DFT results

Experiment gives ZrPt3 (Pm-3m) a volume of 15.88 Å³/atom (diffraction). L12 ZrPt₃ was studied in PET-OMAD-S (machine-learned potential), where its volume per atom equals 16 Å3/atom. Zn₂SSe (#122) was studied in r²SCAN, where its static εr equals 9. Within LDA, VSnS₃Se (#6) (remark: doubtful: it relaxed to a cell whose proportions differ from the given one's by over 8%) is found to have a volume per atom of 20 Å3/atom. When unstrained FeS (P4/nmm) is measured, the volume is 17.03 Å³/atom (298 K, diffraction). Within rVV10, FeS (P4/nmm) (+1% uniaxial strain along [100]) is found to have a volume per atom of 16 Å3/atom. Zr₂PdCu₃Al₂ (#156) was studied in LDA, where its computed E_gap equals 0.0 eV. FrCsAt2 (P4/mmm) (+0.8% biaxial strain in the (001) plane) was studied in r²SCAN, where its relative change in the (001) interplanar spacing equals -0.426 %. CaNi₄S₄O₄ (#12) was studied in HSE06, where its near-Fermi-level density of states (DOS, window half-width ≈ 0.4 eV) equals 0.097 states/eV per atom and its maximum phonon frequency at Γ (simulation cell) equals 709.7 cm^-1. Within HSE06, InAl₂P₂As (#119) (biaxially strained by -1.5% in the (110) plane) is found to have a computed minimum direct band gap of 2.399 eV, an energy difference ΔE with respect to the unstrained lattice of 3.932 meV atom⁻¹ and an average in-plane normal stress (+ tensile, − compressive) of -1.851 GPa. Ba₂OPo (#129) was studied in HSE06, where its heat of formation equals -2.2 eV atom⁻¹. Nb5Cu (Cmmm) was studied in rev-vdW-DF2, where its computed E_gap equals 0.0 eV. Within r²SCAN, YCuP (P-6m2) is found to have a volume per atom of 18 Å3/atom. Within LDA, Co₄FeRu₃ (#229) is found to have a magnetic moment of 1.1 μ_B/atom.